ilmenite NaBiO3 [R-3] | an optimally tuned hybrid (PBE-based) | tuned share of exact exchange at short range: 19.5 % | spread of the Wannier function that it's tuned on: 0.93 Å²
C3H3S2I [P-1] | r²SCAN+D4 | volume: 17.6 Å³ per atom
RbCuCl3 [I4/mcm] | r²SCAN+rVV10 | largest atomic moment: 0.43 μB | magnetisation: 0.00 T | lead of parallel spins over the best other order: -36 meV per magnetic atom
Li6P4S16Zn3 [P1] | r²SCAN | energy of formation: -0.86 eV per atom
CrGdO6Te [P-31c] | r²SCAN+U | spin polarisation of a current along its best direction: 0.0 % | largest altermagnetic splitting: 0.00 eV | mean altermagnetic splitting: 0.000 eV | lead of the best altermagnetic order over the best other: -2.8 meV per magnetic atom
Pb2GaCl7 [Cmc21] | HSE | calculated least direct gap: 4.86 eV
CaF4Nd2S2 [I4/mmm] | GGA-PBE | shear modulus: 47 GPa | Young's modulus: 121 GPa
Cs2NbTe3 [C2/m] | GGA-PBE | net moment: 0.00 μB per atom
Ba3Co2F4Si2 [I4/mmm] | r²SCAN | net moment: 0.18 μB per atom
orthorhombic perovskite O3SnSr [Pnma], gap: G0W0, wavelength: 589, thickness: 500 | r²SCAN+rVV10 with independent particles and G0W0's gap, where absorption reaches 1 per μm (remark: by direct transitions alone, 0.52 eV above the indirect gap) | photon energy at which absorption reaches 1 per μm: 4.72 eV
H2O2Sr [Cmc21] | r²SCAN+rVV10 | energy of formation: -1.94 eV per atom [expt.: H2O2Sr (Pnma): formation enthalpy -959.4 kJ/mol (298 K)]
BEuGaS4 [Ama2] | r²SCAN | calculated band gap: 0.31 eV
NaS2Sc [R-3m] | r²SCANh | calculated band gap: 2.70 eV
MoO8V2 [P1] | HSE | calculated least direct gap: 2.95 eV
CNNa [R3m] | r²SCAN | net moment: 0.00 μB per atom
NiAs-type MnSb | GGA-PBE | density: 7.23 g/cm³ | energy above competing phases: 6 meV/atom | cohesive energy: 3.30 eV/atom | states at Fermi level: 0.56 per eV per atom [expt.: density 6.9 g/cm³ (hexagonal, 298 K)]
Pd2SnY [Fm-3m] | GGA-PBE | energy of formation: -0.87 eV per atom
BaMn2As2 [I4/mmm] | r²SCAN+rVV10 | largest atomic moment: 3.90 μB | magnetisation: 0.00 T | lead of parallel spins over the best other order: -451 meV per magnetic atom [expt.: ordered moment 3.88 μB (tetragonal ThCr2Si2-type, for Mn, 10 K, neutron powder diffraction)]
PRh6ScSi3 [P-6m2] | r²SCAN | net moment: 0.00 μB per atom
BrCsIK [P3m1] | GGA-PBE | density: 2.54 g/cm³ | energy above competing phases: 76 meV/atom | cohesive energy: 2.66 eV/atom
B4NaNb [Cmmm] | GGA-PBE | calculated band gap: 0.00 eV
AlVN2 [P63/mmc] | r²SCAN | density: 5.30 g/cm³ | energy above competing phases: 127 meV/atom | cohesive energy: 5.83 eV/atom
MnTe2 [P-3m1] | r²SCAN | density: 6.29 g/cm³ | cohesive energy: 2.99 eV/atom | states at Fermi level: 0.41 per eV per atom [expt.: MnTe2 (Pa-3): density 6.15 g/cm³ (from lattice constant)]
BeCN2 [I-4m2] | r²SCAN+rVV10 | energy of formation: -0.57 eV per atom
Ti3GaB2 [P2/m] | GGA-PBE | density: 5.06 g/cm³ | energy above competing phases: 64 meV/atom | cohesive energy: 5.83 eV/atom | states at Fermi level: 0.52 per eV per atom
FNa [Cmcm] | HSE | calculated band gap: 8.16 eV [expt.: FNa (Fm-3m): band gap 11.5 eV]
AuBaFTe [Cmme] | r²SCAN+rVV10 | volume: 25.8 Å³ per atom
β-Br3Ti [P63/mcm] | r²SCAN+U+rVV10 | energy of formation: -1.41 eV per atom [expt.: Br3Ti (phase not stated): formation enthalpy -548.5 kJ/mol (298 K)]
Ga5O6 [C2/m] | r²SCAN | calculated least direct gap: 0.44 eV
CaHf2O6Sr [Pmc21] | r²SCAN | energy of formation: -3.64 eV per atom
As2CoO6Zr [I-42d] | r²SCAN+U | energy of formation: -2.04 eV per atom
CdK2S4Si [I-42m] | HSEsol | energy of formation: -1.09 eV per atom